formula & space group & method & result & lab value \\
\hline
zircon-type LuPO4 & I41/amd & r²SCAN & r2SCAN full-QHA average linear CTE at 300 K 4.9 ppm/°C; absolute ratio of negative- to positive-Grüneisen mode contributions to thermal expansion at 300 K, calculated with r²SCAN 3 % & linear thermal expansion coefficient = 6.2 10⁻⁶/K (zircon, 293 to 1273 K, dilatometer) \\
CaPb$_{3}$Te$_{4}$ & Pm$\bar{3}$m, cubic & r2SCAN, fully quasi-harmonic & r2SCAN full-QHA average linear CTE at 300 K 25.1 ppm/°C & - \\
M-fergusonite NbO$_{4}$Sm & - & r²SCAN & r2SCAN full-QHA average linear CTE at 300 K 13.3 ppm/°C; absolute ratio of negative- to positive-Grüneisen mode contributions to thermal expansion at 300 K, calculated with r²SCAN 0.0 % & - \\
CaPb$_{2}$SrTe$_{4}$ & P4/mmm, tetragonal & r2SCAN, fully quasi-harmonic & r2SCAN full-QHA average linear CTE at 300 K 26.3 ppm/°C & - \\
B$_{2}$BaC$_{6}$ & Fmm2, orthorhombic & r²SCAN & r2SCAN full-QHA average linear CTE at 300 K 2.7 ppm/°C; proportion of the expansion from positive-γ modes canceled by negative-γ modes at 300 K in r²SCAN 33 % & - \\
BrClSr & P$\bar{6}$2m, hexagonal & r2SCAN, fully quasi-harmonic & r2SCAN full-QHA average linear CTE at 300 K 32.3 ppm/°C & - \\
high-pressure δ-O$_{5}$V$_{2}$ & - & r²SCAN & r2SCAN full-QHA average linear CTE at 300 K 8.8 ppm/°C; absolute ratio of negative- to positive-Grüneisen mode contributions to thermal expansion at 300 K, calculated with r²SCAN 0.0 %; abs(mean α$_{L}$ − 17 × 10⁻⁶/K) at 300 K (r²SCAN) 8.7 ppm/°C & O5V2 (Pmmn): linear thermal expansion coefficient = 17.2 10⁻⁶/K (303 to 902 K, X-ray powder diffraction) \\
Heusler SnNi2Tm & - & r²SCAN & r2SCAN full-QHA average linear CTE at 300 K 19.0 ppm/°C; absolute ratio of negative- to positive-Grüneisen mode contributions to thermal expansion at 300 K, calculated with r²SCAN 0.0 % & - \\
ε-TiH2 & I4/mmm & r2SCAN, fully quasi-harmonic & r2SCAN full-QHA average linear CTE at 300 K 7.4 ppm/°C & TiH2 (Fm-3m): linear thermal expansion coefficient = 12.53 10⁻⁶/K (powder, 303 to 673 K, in-situ EXAFS) \\
half-Heusler IrSbZr & - & r2SCAN, fully quasi-harmonic & r2SCAN full-QHA average linear CTE at 300 K 6.7 ppm/°C & - \\
CsF$_{6}$KMg$_{2}$ & P4/mmm, tetragonal & r²SCAN & r2SCAN full-QHA average linear CTE at 300 K 22.5 ppm/°C; absolute ratio of negative- to positive-Grüneisen mode contributions to thermal expansion at 300 K, calculated with r²SCAN 0.0 % & - \\
zinc-blende MgSe & F-43m & r2SCAN+rVV10, fully quasi-harmonic & r2SCAN full-QHA average linear CTE at 300 K 5.6 ppm/°C & - \\
BeCoNiSi & F$\bar{4}$3m, cubic & r²SCAN & r2SCAN full-QHA average linear CTE at 300 K 9.8 ppm/°C; absolute ratio of negative- to positive-Grüneisen mode contributions to thermal expansion at 300 K, calculated with r²SCAN 0.0 % & - \\
Al$_{2}$MgS$_{4}$ & I$\bar{4}$, tetragonal & r2SCAN, fully quasi-harmonic & r2SCAN full-QHA average linear CTE at 300 K 6.3 ppm/°C & - \\
MoAlSi & P3212 & r²SCAN & r2SCAN full-QHA average linear CTE at 300 K 7.4 ppm/°C; absolute ratio of negative- to positive-Grüneisen mode contributions to thermal expansion at 300 K, calculated with r²SCAN 0.0 % & MoAlSi (TaSi2 type, P6222): linear thermal expansion coefficient = 10.8 10⁻⁶/K (along c, mean up to 800 C, X-ray lattice parameters) \\
Al$_{9}$Ir$_{3}$Th$_{2}$ & Cmcm, orthorhombic & r²SCAN & r2SCAN full-QHA average linear CTE at 300 K 8.3 ppm/°C; absolute ratio of negative- to positive-Grüneisen mode contributions to thermal expansion at 300 K, calculated with r²SCAN 0.0 % & - \\
Y2Ir3Al9 & Cmcm & r²SCAN & r2SCAN full-QHA average linear CTE at 300 K 8.7 ppm/°C; absolute ratio of negative- to positive-Grüneisen mode contributions to thermal expansion at 300 K, calculated with r²SCAN 0.0 % & - \\
AlCo$_{2}$Si & Fm$\bar{3}$m, cubic & r²SCAN & r2SCAN full-QHA average linear CTE at 300 K 9.9 ppm/°C; absolute ratio of negative- to positive-Grüneisen mode contributions to thermal expansion at 300 K, calculated with r²SCAN 0.0 % & - \\
antifluorite K$_{2}$Te & - & r2SCAN+rVV10 & r2SCAN full-QHA average linear CTE at 300 K 28.3 ppm/°C; absolute ratio of negative- to positive-Grüneisen mode contributions to thermal expansion at 300 K, calculated with r²SCAN 2 %; adiabatic temperature rise per unit pressure at 300 K from dispersion-corrected r2SCAN 24.3 K/GPa & - \\
Ho2CrO6 & I41/acd & r²SCAN & r2SCAN full-QHA average linear CTE at 300 K 13.2 ppm/°C; absolute ratio of negative- to positive-Grüneisen mode contributions to thermal expansion at 300 K, calculated with r²SCAN 0.0 % & - \\
GeO$_{6}$Si$_{2}$ & P2$_{1}$/c, monoclinic & r²SCAN & r2SCAN full-QHA average linear CTE at 300 K 10.5 ppm/°C; absolute ratio of negative- to positive-Grüneisen mode contributions to thermal expansion at 300 K, calculated with r²SCAN 1 % & - \\
BNZr$_{2}$ & Cmcm, orthorhombic & r2SCAN, fully quasi-harmonic & r2SCAN full-QHA average linear CTE at 300 K 5.8 ppm/°C & - \\
Dy2Pt4Ga3 & Cmce & r²SCAN & r2SCAN full-QHA average linear CTE at 300 K 13.1 ppm/°C; absolute ratio of negative- to positive-Grüneisen mode contributions to thermal expansion at 300 K, calculated with r²SCAN 0.0 % & - \\
BaEu2SiO5 & I4/mcm & r²SCAN & r2SCAN full-QHA average linear CTE at 300 K 17.2 ppm/°C; absolute ratio of negative- to positive-Grüneisen mode contributions to thermal expansion at 300 K, calculated with r²SCAN 0.0 % & - \\